DFT results

We ran MS2 on hexagonal Li3P (P63/mmc) (remark: without LO-TO splitting) and found that its highest Γ-point phonon frequency is 501 cm⁻¹.
When HfWN2 (P-6m2) is calculated with PET-OMat-S (machine-learned potential) (remark: without LO-TO splitting), the highest Γ-point phonon frequency is 546 cm⁻¹.
We ran DFT (PBEsol) on zinc-blende ZnSe (uniaxial [001] strain of -1.6%) (remark: without LO-TO splitting) and found that its highest Γ-point phonon frequency is 213 cm⁻¹. As measured, unstrained ZnSe (zinc blende, F-43m) has a highest zone-centre phonon of 205 cm⁻¹ (powder, 300 K, Raman scattering).
We ran DFT (PBEsol) on TlYTe2 (R-3m) (remark: without LO-TO splitting) and found that its highest Γ-point phonon frequency is 176 cm⁻¹.
When rock-salt cesium fluoride (pressure: 2 GPa) is calculated with DFT (PBEsol) (remark: without LO-TO splitting), the highest Γ-point phonon frequency is 143 cm⁻¹. Experiment gives CsF (Fm-3m) a highest zone-centre phonon of 127 cm⁻¹ (film, far-infrared transmission).
We ran PET-OMAD-S (machine-learned potential) on calcium fluoride (CaF2) (#225) (remark: without LO-TO splitting) and found that its highest Γ-point phonon frequency is 317 cm⁻¹. As measured, it has a highest zone-centre phonon of 323 cm⁻¹ (fluorite, single crystal, 300 K, Raman spectroscopy).
When B2 YMg is calculated with DFT (r2SCAN) (remark: without LO-TO splitting), the highest Γ-point phonon frequency is 229 cm⁻¹.
When PbSb2O6-type strontium metaantimonate (#162) is calculated with DFT (PBEsol) (remark: without LO-TO splitting), the highest Γ-point phonon frequency is 648 cm⁻¹.